Calculated properties

Crystal & Symmetry & Case & observed & Theory & Remark & Result \\
\hline
YGaCO & #166 & constrained to the YAlCO lattice & - & DFT-PBEsol & - & avg. NN distance r$_{NN}$ 2.073 Å; mean radius of the first coordination shell around the gallium site 1.912 Å \\
TiAg & #123 & - & - & rev-vdW-DF2 & - & electronic DOS in a window of about ±0.2 eV centered on the Fermi energy 1.279 states/eV per atom; average Fermi velocity 3.582 10⁵ m/s \\
hexagonal Mn$_3$Ge & - & - & Mn3Ge (phase not stated): band gap 0 eV (a metal, no gap) & OFR2 & - & calculated VBM–CBM gap 0.0 eV \\
rock-salt PbS & - & uniaxial strain ∥ [110]: +1%, transverse dimensions constant & - & MACE-MPA-0 (machine-learned potential) & - & lowest optical-branch frequency at the BZ center (negative for an imaginary mode) -31.03 cm-1 \\
Cs3RbNi2O4 & Amm2 & - & - & r²SCAN+rVV10 & - & enthalpy of formation -1.3 eV atom⁻¹ \\
SrO$_4$Br$_2$ & #68 & - & - & MACE-MPA-0+D3(BJ) (machine-learned potential) & - & lowest optical-branch frequency at the BZ center (negative for an imaginary mode) 69.92 cm-1 \\
FrAu$_3$Se$_2$ & #12 & - & - & AK13 & - & calculated VBM–CBM gap 2.9 eV \\
ZnTe & #156 & - & ZnTe (F-43m): band gap 2.39 eV (2 K) & hybrid DFT (HSE06) & - & calculated VBM–CBM gap 2.4 eV \\
TiWAl & Cmcm & - & - & vdW-DF2 & - & electronic DOS in a window of about ±0.2 eV centered on the Fermi energy 0.739 states/eV per atom \\
K$_2$AcScSe$_4$ & #10 & - & - & optB86b-vdW & - & cell volume per atom 30 Å^3/atom \\
MgAg$_2$SnSe$_4$ & #121 & +1% (100) biaxial strain & - & DFT (r2SCAN) & - & calculated VBM–CBM gap 0.4 eV \\
KB$_2$NbO$_6$ & #148 & - & - & DFT-PBEsol & - & compression modulus 52 GPa \\
Cd5NiO6 & C2/m & - & - & DFT (r2SCAN) & - & cell volume per atom 12 Å^3/atom \\
GaAl$_2$As$_2$Sb & #8 & - & - & DFT-PBEsol & - & lowest optical-branch frequency at the BZ center (negative for an imaginary mode) 66.48 cm-1 \\
Ti8CN & Fm-3m & - & - & BLYP & - & cell volume per atom 15 Å^3/atom \\
CaAuZn$_2$Si & #107 & uniaxially strained by -3.6% along [100] & - & DFT-PBEsol & without LO-TO splitting & highest optical phonon frequency at Γ 342 cm-1 \\
rock-salt SnAs & - & at p = 3 GPa & - & DFT-PBEsol & - & calculated VBM–CBM gap 0.0 eV \\
ThTlInF$_6$ & #174 & +3% (0001) biaxial strain & - & DFT-PBEsol & without LO-TO splitting & highest optical phonon frequency at Γ 425 cm-1 \\
Ca$_2$Ru$_4$Ge$_2$AsP & #38 & - & - & DFT-PBEsol & - & enthalpy of formation -0.7 eV atom⁻¹ \\
Mg$_4$PdAg$_2$ & #166 & - & - & DFT-PBEsol & - & cell volume per atom 19 Å^3/atom \\
ZnInGaTe$_4$ & #82 & - & - & evGW@r²SCAN & - & calculated VBM–CBM gap 2.2 eV \\
Ba$_3$RhO$_6$ & #12 & - & - & DFT (r2SCAN) & not the ground state & mean Rh-site bond distance (CN = 6) 1.933 Å \\
Sr$_2$AuO$_2$I & #166 & - & - & DFT-PBEsol & - & enthalpy of formation -2.0 eV atom⁻¹ \\
Al$_5$Si & #65 & - & - & MS2 & doubtful: it includes the strain energy of another functional's geometry & enthalpy of formation 0.1 eV atom⁻¹ \\
AgCuSn & #44 & - & - & OFR2 & - & electronic DOS in a window of about ±0.2 eV centered on the Fermi energy 0.307 states/eV per atom; average Fermi velocity 10.01 10⁵ m/s \\
HfNbN$_2$ & #51 & - & - & DFT-PBEsol & - & compression modulus 305 GPa \\
Ba$_2$ZnO$_3$ & #71 & - & - & evGW0@r²SCAN & - & calculated direct gap E$_g$,dir 3.649 eV \\
Cu$_2$ScInW$_4$O$_{16}$ & #5 & - & - & DFT-PBEsol & doubtful & m$_e$* 2.39 mₑ \\
Cd2Mg3ZnS6 & P1 & - & - & DFT-PBEsol & - & cell volume per atom 23 Å^3/atom \\
RbLiAg$_2$Te$_2$ & #164 & - & - & DFT-PBEsol & - & lowest optical-branch frequency at the BZ center (negative for an imaginary mode) 19.31 cm-1 \\
IrRh$_7$ & #225 & - & - & hybrid DFT (HSE06) & - & compression modulus 308 GPa \\
TaNbRu$_4$Co$_2$ & #139 & - & - & DFT (r2SCAN) & - & electronic DOS in a window of about ±0.2 eV centered on the Fermi energy 1.036 states/eV per atom \\